DFT results

[DFT (PBE)] LiCa4GaAs4 in Cm: lowest optical phonon at the zone centre (negative if imaginary) = 78.95 cm⁻¹
[DFT (PBEsol)] monoclinic palladium nickel germanide PdNi₃Ge₄ in Pm, No. 6, at a pressure of 10 GPa: lattice constant a = 5.340 Å, lattice constant b = 3.400 Å, lattice constant c = 5.743 Å, density = 9.127 g/cm³, mean distance to the nearest neighbour = 2.329 Å, shortest distance from Ni to its first shell of neighbours = 2.265 Å
[DFT (PBE)] tetragonal lead titanium hafnium sulfide PbTi₂HfS₆ in P4/mmm, No. 123: energy of formation = -0.78 eV/atom
[DFT (PBEsol)] hexagonal Mg-Ag compound MgAg₂ in P6₃/mmc, No. 194: energy of formation = -0.10 eV/atom
[PET-MAD-S 1.6 (machine-learned potential)] rhombohedral gallium aluminum nitride Ga₅Al₂N₇ in R-3m, No. 166: lowest optical phonon at the zone centre (negative if imaginary) = 79.92 cm⁻¹
[PW91] monoclinic hafnium titanium oxide HfTi₃O₈ in Cm, No. 8, (100) in-plane biaxial strain of -0.5%: computed band gap = 2.78 eV
[hybrid DFT (HSE06)] rhombohedral ZrSi₅N₈ in R-3m, No. 166: computed band gap = 2.91 eV
[DFT (r2SCAN)] BaZnAsF in P4/nmm, -0.8% uniaxial strain along [100]: lattice constant c = 9.594 Å, density = 5.768 g/cm³, mean distance to the nearest neighbour = 2.598 Å, shortest distance from F to its first shell of neighbours = 2.626 Å, longest distance from F to its first shell of neighbours = 2.633 Å, mean transverse strain = 0.218 %; vs measured: unstrained BaZnAsF (P4/nmm): a = 4.235, c = 9.543 Å (powder XRD)
[DFT (PBEsol)] orthorhombic GeSiCSn in Pmm2, No. 25: density of states within about 0.2 eV of the Fermi level = 0.315 states/eV per atom, mean Fermi velocity = 7.909 10⁵ m/s
[DFT (PBE)] hexagonal magnesia (MgO) in P6₃mc, No. 186: elastic constant C33 = 201.4 GPa, elastic constant C44 = 44.58 GPa, Poisson's ratio (Hill average) = 0.315, longitudinal speed of sound in a polycrystal = 8.093 km/s, transverse speed of sound in a polycrystal = 4.209 km/s, elastic Debye temperature = 608.2 K; vs measured: MgO (Fm-3m): Poisson's ratio 0.18 (295 K, Voigt-Reuss-Hill average of measured elastic constants), Debye temperature 950 K (from elastic constants, approximate value); MgO (rock salt, Fm-3m): longitudinal speed of sound 9.71 km/s (polycrystal), transverse speed of sound 6.05 km/s (polycrystal)
[DFT (PBEsol)] tetragonal K₃Cl₂Br in I4/mmm, No. 139, uniaxially strained by +3% along [110], zero transverse strain: mean distance to the nearest neighbour = 3.129 Å, shortest distance from Cl to its first shell of neighbours = 3.103 Å, longest distance from Cl to its first shell of neighbours = 3.278 Å
[DFT (PBEsol)] Pt2CuIn in P4/mmm: volume = 15.2 Å³/atom
[DFT (PBE)] rhombohedral cadmium zinc telluride CdZnTe₂ in R3m, No. 160, uniaxially strained by +2% along [11-20], zero transverse strain: hole mass (harmonic mean over directions) = 0.149 m_e, energy relative to the unstrained cell = 2.175 meV/atom, uniaxial stress, positive in tension = 1.192 GPa
[DFT-LDA] indium monosulfide (InS), 2D sheet, in-plane uniaxial ε = +3.2%, ⊥ shortest lattice translation: electron affinity = 4.81 eV
[SevenNet-0 (machine-learned potential)] Sr2CaO3 in P-3m1: energy of formation = -2.81 eV/atom
[DFT (PBE)] HfTiN2 in P4/mmm: volume = 10.7 Å³/atom
[GW (G0W0@PBE)] cubic Nb-Co-Pb compound NbCoPb in F-43m, No. 216, (110) in-plane biaxial strain of +1.5%: computed band gap = 0.86 eV
[MACE-MPA-0 (machine-learned potential)] Ti4Co7Ge6 in Im-3m, at 6 GPa: volume = 12.8 Å³/atom
[PET-OMat-S (machine-learned potential)] Co2RuSi in Fm-3m: energy of formation = -0.04 eV/atom
[PET-OMat-S (machine-learned potential)] orthorhombic iridium nickel germanide IrNiGe₂ in Pmn2₁, No. 31, (001) in-plane biaxial strain of +0.5%: energy relative to the unstrained cell = 0.546 meV/atom, mean in-plane stress, positive in tension = 1.153 GPa
[DFT (PBEsol)] monoclinic niobium molybdenum vanadium oxide Nb₂MoVO₈ in Pm, No. 6, uniaxial [100] strain of -2%: longest distance from Nb to its first shell of neighbours = 2.067 Å, mean transverse strain = 0.791 %
[GLLB-SC] TiSiC2 in P3m1, at 9 GPa: mean electron mass = 1.02 m_e
[PET-OMAD-S (machine-learned potential)] monoclinic AlIn₅Sb₄As₂ in Cm, No. 8: volume = 31.3 Å³/atom
[DFT (r2SCAN)] orthorhombic silver cobalt manganese fluoride Ag₂CoMnF₇ in Imma, No. 74: computed gap between filled and empty bands at the mesh's k-points, which can be wider than the band gap (0 if under 0.1 eV) = 0.16 eV
[DFT (PBE)] trigonal Al₂In₄P₃As₃ in P3m1, No. 156: energy of formation = -0.30 eV/atom
[WC] rhombohedral Si₂CGe in R3m, No. 160 (remark: doubtful: it includes the strain energy of another functional's geometry): energy of formation = 0.34 eV/atom
[DFT (PBEsol)] Cd7HgTe8 in Cm: energy of formation = -0.34 eV/atom
[DFT (PBEsol)] rhombohedral Co₃RuGeSi₃ in R3, No. 146, (0001) in-plane biaxial strain of -0.75%: lattice constant a = 6.306 Å, lattice constant c = 7.982 Å, density = 7.880 g/cm³, mean distance to the nearest neighbour = 2.327 Å, shortest distance from Si to its first shell of neighbours = 2.316 Å, longest distance from Si to its first shell of neighbours = 2.870 Å
[PW91] tetragonal potassium nickel oxide K₂NiO₂ in I4/mmm, No. 139, (001) in-plane biaxial strain of -1.2% (remark: without LO-TO splitting): top optical phonon = 796 cm-1
[revPBE+D3(BJ)] monoclinic Sr₃BaSi₄N₈ in Cm, No. 8, +3% biaxial (001) strain at constant perpendicular cell length: hole mass (harmonic mean over directions) = 0.841 m_e
[PBE+U] rhombohedral Cr₃SbO₇ in R3m, No. 160: lattice constant a = 8.455 Å, lattice constant c = 7.128 Å
[DFT (PBEsol)] orthorhombic CCoTS (Cu₂CoSnS₄) in Fmm2, No. 42, uniaxial [001] strain of +3%: longest distance from Co to its first shell of neighbours = 2.218 Å, mean transverse strain = -1.116 %